First-principles data

SrHfO3 (Cmcm)
functional: PBE0@PBE
computed energy gap: 6.5 eV
measured: SrHfO3 (cubic perovskite, Pm-3m): band gap 6.1 eV

O1-NiO2, ε_biax = -1.5% in the (0001) plane
functional: GW (G0W0@PBE)
computed energy gap: 1.6 eV

Ni5RhFe2 (#47)
functional: PBE
computed energy gap: 0.0 eV

tetragonal InLiO2, ε_biax = -3% in the (001) plane
functional: HSE06@PBE
computed energy gap: 3.2 eV
measured: InLiO2 (I41/amd): optical gap 4.0 eV (from a Tauc plot, at an unstated temperature, by diffuse reflectance, on a powder)

C54 TiSi2, +1% uniaxial strain parallel to [010]
functional: PBEsol
computed energy gap: 0.0 eV
measured: unstrained TiSi2 (face-centred orthorhombic, Fddd): band gap 0 eV (a metal, no gap)

NbHfCo4Si4 (#65), ε_biax = +0.8% in the (010) plane
functional: PBE
computed energy gap: 0.0 eV

BaSnO2S (P4mm)
functional: PBE
computed energy gap: 0.0 eV

NaBiS2 (R-3m)
functional: LDA
computed energy gap: 1.4 eV
measured: NaBiS2 (alloy, Fm-3m): band gap 1.4 eV (nanostructure, optical absorption)

hexagonal perovskite NiRbCl3, +1% uniaxial strain parallel to [0001]
functional: PBE+U
computed energy gap: 2.9 eV

Ba2ScNbO6 (P4/mmm), +3% uniaxial strain along [110], other dimensions held
functional: revTPSS
computed energy gap: 0.5 eV

Mn2CdO3 (#12), ferromagnetic
functional: AM05
computed energy gap: 0.0 eV

Al4GaInN6 (#8)
functional: HSE06
computed energy gap: 3.6 eV

SnFe2Mn (#123)
functional: LDA
computed energy gap: 0.0 eV

BiHgTl2F6 (#225)
functional: WC
computed energy gap: 0.0 eV

ordered Mg0.25Zn0.75Cl2 (#71)
functional: AM05
computed energy gap: 2.9 eV

SnAl4 (R-3m)
functional: PBE
computed energy gap: 0.0 eV